Calculated properties

[GGA-PBEsol] SrTiO3 (space group Amm2), -0.8% uniaxial deformation along [100] (remark: doubtful: the cell may not be fully relaxed): calculated E_g = 1.91 eV; vs measured: unstrained SrTiO3 (Pm-3m): band gap = 3.22 eV (ellipsometry)
[PET-MAD-S 1.6+D3(BJ) (machine-learned potential)] ordered AlAs0.75Sb0.25 (space group Amm2), keeping the Ga4As3Sb lattice: VRH shear modulus G = 35.97 GPa, modulus of elasticity (Hill average) = 91.42 GPa, Poisson's ratio (Hill) = 0.271, speed of sound (longitudinal, polycrystalline) = 5.386 km s⁻¹, transverse sound velocity v_t of the polycrystalline aggregate = 3.020 km s⁻¹, Debye temperature from elastic constants = 347.3 K
[GGA-PBE] ordered CoNiGe0.5Si1.5 (space group Pm): volume per atom = 12.4 Å3/atom
[LDA] SnHf3O8 (space group P3m1): volume per atom = 29.0 Å3/atom
[SevenNet-l3i5 (machine-learned potential)] MnZnOS (space group P3m1), -2.25% uniaxial strain along [0001], other dimensions held: energy relative to the unstrained structure = 2.426 meV atom⁻¹, uniaxial stress (tension positive) = -2.029 GPa
[WC] Nb2Mo2CN3 (space group P2/m): calculated E_g = 0.00 eV
[GGA-PBE] ordered Sn0.5Ge0.5BiSbSe4 (space group P2): ΔH_f = -0.24 eV/atom
[SevenNet-l3i5 (machine-learned potential)] HfTa3C2N2 (space group P3m1): ΔH_f = -0.64 eV/atom
[WC] ordered Ti0.25Zr0.75O2 (space group Pmm2) (remark: doubtful: it includes the strain energy of another functional's geometry): ΔH_f = -3.43 eV/atom
[GGA-PBE] ordered Al1.5In0.5NAs (space group P3m1), ordering with P3m1 symmetry, 6% of pairs unlike: ΔE relative to the P3m1 ordered structure (22% unlike pairs) = 46.48 meV atom⁻¹
[r²SCAN] ordered Hf0.5Zr0.5Se2, 2D form: electron affinity χ = 5.07 eV
[GGA-PBE] rock-salt EuS (space group Fm-3m): total magnetic moment per atom = 3.48 μB per atom; vs measured: saturation moment per atom = 3.4 μB (extrapolated to 0 K)
[GGA-PBE] face-centered cubic Ir: volume per atom = 14.5 Å3/atom; vs measured: volume = 14.15 Å³/atom (diffraction)
[r²SCAN+D3(BJ)] Sc3Ga2AlN6 (space group Cm), under an applied pressure of 8 GPa: conduction-band effective mass = 0.73 mₑ
[GGA-PBEsol] WAsBr, sheet (remark: without LO-TO splitting): maximum zone-center phonon frequency (no LO-TO splitting) = 280 cm-1
[GGA-PBE] HfTa2 (space group Fd-3m): volume per atom = 20.1 Å3/atom